Calculated properties

| compound | space group | case | method | remark | result | expt. |
|---|---|---|---|---|---|---|
| O₈Sr₃Ta₂ | R-3m | lattice parameters set to Ba₃Ta₂O₈ values | HSEsol | - | calculated minimum vertical band gap 5.191 eV | - |
| In2Ga3NAs4 | R3m | +2% biaxial strain in the (0001) plane | DFT (PBEsol) | without LO-TO splitting | highest optical phonon frequency at Γ 563 cm^-1 | - |
| H₆Mg₂Sr | P4/mmm | - | PET-OMAD-S (machine-learned potential) | without LO-TO splitting | highest optical phonon frequency at Γ 1750 cm^-1 | - |
| SrMgSn | Pnma | - | DFT (r2SCAN) | - | V/N 29.5 Å^3/atom | volume 29.35 Å³/atom (diffraction) |
| HfZr2Ru3Fe3Si3 | Imm2 | - | AM05 | doubtful: the gap is so narrow that the bands may be inverted | average electron effective mass 0.41 m_e | - |
| CsRbLi2Hg2Te4 | Cmm2 | - | rev-vdW-DF2 | - | average electron effective mass 0.28 m_e | - |
| Cd₂Mg₅O₇ | R3m | - | hybrid DFT (HSE06) | - | calculated bandgap energy 1.59 eV | - |
| AuGeSrZn₂ | I4mm | lattice parameters set to CaAuZn₂Ge values | DFT (PBEsol) | - | D(E) averaged from about 0.2 eV below to about 0.2 eV above EF 0.301 states/eV per atom; intraband plasma frequency ωp (isotropic average) 5.525 eV; unscreened plasma energy in the basal plane 4.946 eV; c-axis unscreened plasma energy 6.532 eV; mean ρ0 × λ over crystal directions 14.69 10⁻¹⁶ Ω m²; ρλ figure of merit for basal-plane transport 16.48 10⁻¹⁶ Ω m² | - |